DFT results

DFT-PBEsol gives a two-dimensional structure of gallium monotelluride (biaxial strain ε∥ = +3%) an ionization potential of 5.3 eV.
PET-OMat-S (machine-learned potential) gives AgCuNiSn (Pmm2, #25) a bulk modulus of 109 GPa.
revTPSS gives TaSbO5 (Amm2, #38) (remark: doubtful: it includes the strain energy of another functional's geometry) an energy relative to the Pmma order of -5.384 meV/atom.
MACE-MPA-0 (machine-learned potential) predicts that Hf2GeSiO8 (Cmmm, #65) has a formation energy of -2.9 eV/atom.
DFT-PBE gives Ru2CoNiAl4 (R-3m) (+3.6% uniaxial strain along [0001]) a density of states within about 0.2 eV of the Fermi level of 0.225 states/eV per atom, an energy relative to the unstrained cell of 13.64 meV/atom and a uniaxial stress, positive in tension of 9.162 GPa.
DFT-PBEsol predicts that ScInNb2O8 (P2, #3) (shear strain of +4.5% between the [001] and [010] directions) has a theoretical smallest direct gap of 3.386 eV.
DFT-PBE gives yttrium orthotantalate (Cmmm, #65) a formation energy of -3.2 eV/atom. As measured, YTaO4 (M' monoclinic, P2/c) has a formation enthalpy of -2067 kJ/mol (powder, 298 K, oxide melt solution calorimetry with literature oxide enthalpies).
DFT (LDA) predicts that fcc elemental rhodium has an elastic constant C44 of 226.4 GPa. Experimentally, Rh (Fm-3m) has a C44 of 184 GPa (single crystal).
PET-OMat-S (machine-learned potential) gives CoNiIn (P3m1, #156) (remark: without LO-TO splitting) a highest zone-center phonon of 236 cm-1.
DFT (LDA) predicts that nickel monosilicide (Pmmn, #59) (biaxially strained by +2.4% in the (100) plane) (remark: without LO-TO splitting) has a highest zone-center phonon of 391 cm-1. Measurements on NiSi (Pnma) find a highest zone-centre phonon of 398 cm⁻¹ (film, Raman scattering at room temperature).
DFT-HSE06 predicts that a two-dimensional structure of hafnium(IV) sulfide has a theoretical band gap of 2.1 eV.
revTPSS gives ZrPdSi2 (Pmn2_1, #31) a density of states within about 0.2 eV of the Fermi level of 0.267 states/eV per atom.
DFT-PBEsol gives rocksalt vanadium(IV) carbide (Fm-3m, #225) (at 20 gigapascals) a volume of 8 Å³/atom. As measured, VC (Fm-3m) at ambient pressure has a volume of 9.14 Å³/atom (diffraction).
DFT-r2SCAN gives wurtzite SiGe (P6_3mc, #186) (biaxially strained by +3% in the (0001) plane) a theoretical band gap of 0.2 eV. Experiment gives Si0.5Ge0.5 (alloy, amorphous) an optical gap of 1.43 eV (film, hydrogenated a-Si,Ge:H, about 50 at.% Ge, magnetron sputtered, Tauc plot).
DFT-PBEsol predicts that hexagonal hafnium diboride has an elastic constant C33 of 477.1 GPa, an elastic constant C44 of 280.0 GPa, a Poisson's ratio (Hill average) of 0.134, a longitudinal speed of sound in a polycrystal of 7.315 km/s, a transverse speed of sound in a polycrystal of 4.755 km/s and an elastic Debye temperature of 727.1 K. Measurements on it find a Poisson's ratio of 0.12 (298 K) and a Debye temperature of 550 K.
DFT-PBE predicts that In3AlSb4 (Amm2) has a volume of 35 Å³/atom.